DFT results

When tetragonal PdTl6 (space group P4/mmm) is calculated with SOGGA, the computed band gap is 0.00 eV.

We ran GGA-PBEsol on Mn3Cr5 (space group Im-3m) and found that its density is 8.128 g/cm³, its mean distance to the nearest neighbour is 2.415 Å, its lattice constant a is 5.578 Å and its mean distance from the Mn site to its 8 nearest neighbours is 2.415 Å.

We ran PET-OMAD-S+D3(BJ) (machine-learned potential) on triclinic C32H30O8S2 (space group P-1) (at 2 GPa) (remark: without LO-TO splitting) and found that its highest zone-center phonon is 3121 cm⁻¹.

When orthorhombic Pd4In (space group Imma) is calculated with MACE-MPA-0 (machine-learned potential), the formation energy is -0.30 eV per atom.

When tetragonal Fe4Co2PdNi (space group P4mm) is calculated with LDA (VWN), the magnetic moment is 1.89 μB per atom.

When BeMg3S2Se2 (space group R3m) (-2.25% biaxial strain in the (10-10) plane) is calculated with TASK, the hole mass (harmonic mean over directions) is 0.746 m_e.

When monoclinic Mo2ReS4Se2 (space group Cm) (+1.5% biaxial strain parallel to (001)) is calculated with r²SCAN+D3(BJ), the energy relative to the unstrained cell is 1.334 meV/atom and the mean in-plane stress, positive in tension is 0.976 GPa.

We ran HSE on hexagonal UReB3 (space group P6_3/mmc) (uniaxial [11-20] strain of +2.4%, laterally clamped) and found that its computed band gap is 0.00 eV.

In the lab, Ag6Ge2O7 (P21) shows a = 5.371, b = 9.983, c = 16.225 Å (crystal structure determination, on the paper's own axes). We ran HSE on monoclinic Ag6Ge2O7 (space group P2_1) (+1% [001] uniaxial strain) and found that its lattice constant a is 5.480 Å, its lattice constant b is 9.927 Å, its lattice constant c is 16.67 Å, its density is 6.623 g/cm³, its mean distance to the nearest neighbour is 1.935 Å and its shortest distance from Ge to its first shell of neighbours is 1.733 Å.

We ran r²SCAN+rVV10 on TaPdTe4 (space group Cm) and found that its formation energy is -0.33 eV per atom.

When ecandrewsite (ZnTiO3) (+3% equibiaxial strain in (0001), other strain components zero) is calculated with MACE-MPA-0 (machine-learned potential), the energy relative to the unstrained cell is 25.93 meV/atom and the mean in-plane stress, positive in tension is 12.16 GPa.

We ran vdW-DF2 on β-TeO2 (space group Pbca) (at 2 GPa) and found that its hole mass (harmonic mean over directions) is 0.980 m_e.

When monoclinic PtGe2O4 (space group P2_1/c) is calculated with rev-vdW-DF2, the volume is 12.2 Å³ per atom.

Measurements on C4H4N2O3 (P-1) at ambient pressure find a volume of 9.08 Å³/atom (150 K, diffraction). When triclinic C4H4N2O3 (space group P-1) (at 3 GPa) is calculated with CHGNet 0.3.0+D3(BJ) (machine-learned potential), the volume is 7.7 Å³ per atom.

When COTe (space group R3m) is calculated with TASK (remark: doubtful), the hole mass (harmonic mean over directions) is 2.087 m_e.

We ran r²SCAN50 on tetragonal AgCuZnSiS4 (space group I-4) and found that its computed smallest direct gap is 5.167 eV.

When SrCd5Bi4 (space group P-3m1) (+1% uniaxial strain along [11-20]) is calculated with vdW-DF, the density of states within about 0.2 eV of the Fermi level is 0.268 states/eV per atom.

When monoclinic Cr2HfZr2S8 (space group C2/m) is calculated with GGA-PBEsol, the formation energy is -1.24 eV per atom.

We ran WC on tetragonal Ac2HfN2Te2 (space group I4/mmm) and found that its hole mass (harmonic mean over directions) is 0.298 m_e and its median energy of the optical transitions is 4.064 eV.

We ran PET-OMat-S (machine-learned potential) on Si2Ge3 (space group R3m) and found that its volume is 22.3 Å³ per atom.

We ran GGA-PBEsol on orthorhombic Fe3PtNi4 (space group Pmmm) (uniaxial [100] strain of +1%, laterally clamped) and found that its magnetic moment is 1.37 μB per atom.

We ran MS2 on KRuAlH6 (space group P312) (remark: doubtful: it includes the strain energy of another functional's geometry) and found that its formation energy is -0.30 eV per atom.

We ran MACE-MPA-0 (machine-learned potential) on tetragonal CdFeRh4Al2 (space group P4/mmm) and found that its lowest optical phonon at the zone centre (negative if imaginary) is 109.9 cm⁻¹.

We ran r²SCAN on Sc4SbTe4 (space group C2/m) (-1% uniaxial strain along [001]) and found that its lattice constant a is 13.80 Å, its lattice constant b is 4.150 Å, its lattice constant c is 10.09 Å, its density is 5.374 g/cm³, its mean distance to the nearest neighbour is 2.910 Å and its shortest distance from Te to its first shell of neighbours is 2.896 Å.